LAK predicts that T′-neodymium cuprate (I4/mmm) (remark: 4f levels left out) has a calculated band gap of 0.64 eV.
G0W0 from HSE06 gives BaLa2In2S7 (Pbam) (on the r2SCAN structure) a calculated band gap of 2.61 eV.
r2SCAN0 gives cotunnite-type lead(II) bromide (Pnma) (cell and ions relaxed in r2SCAN+rVV10) a calculated band gap of 5.03 eV. Experimentally, it has an optical gap of 3.97 eV (8 K, polarized reflectance).
QSGW predicts that Ba3InS4Cl (I4/mcm) (on the r2SCAN+rVV10 structure) has a calculated band gap of 5.14 eV.
r2SCAN gives cubic cesium tin trichloride a calculated band gap of 0.99 eV. When it is measured, the band gap is 2.83 eV (cubic perovskite, powder, 300 K, UV-visible diffuse reflectance).
B3LYP gives Na2Zn3(SeO3)4 (C2/c) a calculated band gap of 5.52 eV.
B3LYP predicts that ZnAs (Pbca) (on the r2SCAN structure) has a calculated band gap of 1.26 eV. As measured, ZnAs (Pbca) has a band gap of 0.9 eV (diffuse reflectance).
PBE0 gives calciotantite (Ta4CaO11) a calculated band gap of 5.92 eV. Measurements on it find a band gap of 4.5 eV (optical transmission).
HSE06 gives chalcopyrite CdSnAs2 (I-42d) (on the r2SCAN+rVV10 structure) a calculated band gap of 0.27 eV. When CdSnAs2 (I-42d) is measured, the band gap is 0.26 eV (chalcopyrite, 0 K).
evGW0 gives Mg3SrSiN4 (I4_1/a) (structure from r2SCAN relaxation) a calculated band gap of 4.49 eV. Experimentally, Mg3SrSiN4 (I41/a) has an optical gap of 3.9 eV (tetragonal, UCr4C4-type).
CAM-B3LYP predicts that Y3Ga5O12 garnet (structure from r2SCAN relaxation) has a calculated band gap of 8.53 eV. Measurements on Y3Ga5O12 (Ia-3d) find a band gap of 6.6 eV (garnet, 298 K).
r2SCAN gives cubic BZO (Pm-3m) a calculated band gap of 3.72 eV. In the lab, it shows a band gap of 5.33 eV (cubic perovskite).
PBE0 predicts that ZnCs2Ge3Te8 (P2_12_12_1) (cell and ions relaxed in r2SCAN+rVV10) has a calculated band gap of 1.78 eV. In experiments on it, the band gap is 1.07 eV (orthorhombic).
DD-RSH-CAM with spin-orbit coupling predicts that InF3 (R-3c) (on the r2SCAN structure) has a calculated band gap of 10.40 eV. As measured, it has a band gap of 8.2 eV.
PBE gives α-lanthanum sesquisulfide a calculated band gap of 1.03 eV. Experiment gives La2S3 (phase not stated) a band gap of 2.8 eV.
r2SCANh predicts that cadmium telluride (CdTe) (cell and ions relaxed in r2SCAN+rVV10) has a calculated band gap of 1.71 eV. In the lab, CdTe (F-43m) shows a band gap of 1.45 eV (298 K).
HSEsol gives rhombohedral neodymium aluminate (remark: 4f levels left out) a calculated band gap of 5.77 eV.
HSE06 predicts that gamma-indium monoselenide has a calculated band gap of 1.55 eV. In the lab, it shows a band gap of 1.25 eV (γ, single crystal, 298 K, PL peak energy, exfoliated multilayer flake about 20 nm thick, photoluminescence).
G0W0 from PBE predicts that BaKB5O9 (P2_1/c) (structure from r2SCAN relaxation) has a calculated band gap of 7.98 eV.
r2SCANh predicts that indium(III) arsenide (InAs) (cell and ions relaxed in r2SCAN+rVV10) has a calculated band gap of 0.55 eV. As measured, it has a band gap of 0.42 eV (zinc blende).
HSEsol gives scheelite-type europium(II) tungstate a calculated band gap of 1.92 eV.
r2SCAN+D4 gives jalpaite (CuAg3S2) a calculated band gap of 0.32 eV. In the lab, it shows a band gap of 1.05 eV (tetragonal, 298 K, direct, approximate value).
r2SCANh predicts that Ga2Ru (Fddd) has a calculated band gap of 0.67 eV. As measured, it has a band gap of 0.36 eV (polycrystal, 95% dense, Arrhenius fit of resistivity above 500 K).
LC-ωPBE gives inverse spinel cobalt gallate (Imma) (DFT+U geometry obtained with the r2SCAN functional) a calculated band gap of 8.09 eV. In the lab, CoGa2O4 (spinel, Fd-3m) shows an optical gap of 3.55 eV (single crystal, pseudo-direct, optical absorption).